First-principles data

Calculations on a 2D sheet of InTe with r2SCAN meta-GGA yield a computed band gap E_g of 1.95 eV. Calculations on ordered W0.5Mo0.5S2 (space group No. 187) with PBE+D3(BJ) yield an average high-frequency dielectric constant of 12.18 and a n_avg (long-wavelength limit, mean over directions) of 3.489. With PBEsol+D3(BJ), we obtain for a 2D sheet of GeSSe (two layers, turned 180°, Se over S) a computed band gap E_g of 0.00 eV. Calculations on TaNbCN (space group P3m1) (1 + 1 superlattice) with GGA-PBEsol yield a D_calc of 11.37 g/cm^3, a mean nearest-neighbour distance of 2.228 Å, a lattice constant a of 2.978 Å, a unit cell dimension c of 5.702 Å, an average distance from N to its 6 nearest neighbors of 2.242 Å and an average distance from C to its 6 nearest neighbors of 2.225 Å. Calculations on HfTiSi2O8 (space group No. 65) (1 + 1 superlattice) with r2SCAN meta-GGA yield a hole effective mass (harmonic mean over directions) of 1.796 m₀. Calculations on ZrTiWN3 (space group No. 156) with RPBE yield a density of states within about 0.4 eV of the Fermi energy of 0.448 states/eV per atom. With GGA-PBEsol, we obtain for CsO (space group No. 71) a D_calc of 4.870 g/cm^3, a mean nearest-neighbour distance of 2.205 Å, a lattice constant a of 4.289 Å, a cell parameter along the b axis of 6.359 Å, a unit cell dimension c of 7.446 Å and an average distance from Cs to its 6 nearest neighbors of 2.972 Å. In experiments on CsO (Immm), the density is 4.74 g/cm³ (powder, X-ray density) and a = 4.322, b = 6.43, c = 7.517 Å (diffraction, on the paper's own axes). Calculations on a 2D sheet of WSSe (two layers, turned 180°, S over Se) with PBE+D3(BJ) (remark: doubtful) yield an electron affinity (EA) of 3.26 eV. Calculations on a sheet of Cr2Se2Te (two layers, turned 180°, Te over Cr) with rev-vdW-DF2 (remark: doubtful) yield a workfunction of 5.43 eV. Calculations on TaNbC2 (space group P-6m2) with GGA-PBEsol yield a cell volume per atom of 11.3 A^3/atom. Calculations on Ag with PW91 yield a cell volume per atom of 17.9 A^3/atom. Experimentally, it has a volume of 16.87 Å³/atom (diffraction). Calculations on a sheet of InS (two layers, parallel, S over S) with MACE-MPA-0+D3(BJ) (machine-learned potential) yield an interlayer binding energy E_b of the two sheets of 0.193 J/m2. Calculations on CaF2-type NiSi2 with GGA-PBE yield a cell volume per atom of 13.5 A^3/atom. Experimentally, it has a volume of 13.17 Å³/atom (diffraction). Calculations on TiSnO4 (space group Cmmm) (1 + 1 superlattice) with GGA-PBEsol yield a cell volume per atom of 11.3 A^3/atom. Calculations on CoNiSi2Ge2 (space group No. 160) (4 + 4 superlattice) with DFT-LDA yield a cell volume per atom of 13.3 A^3/atom. Calculations on Al2Ga2P2AsSb (space group No. 81) (2 + 2 superlattice) with GGA-PBEsol yield an average electron effective mass of 0.15 m₀.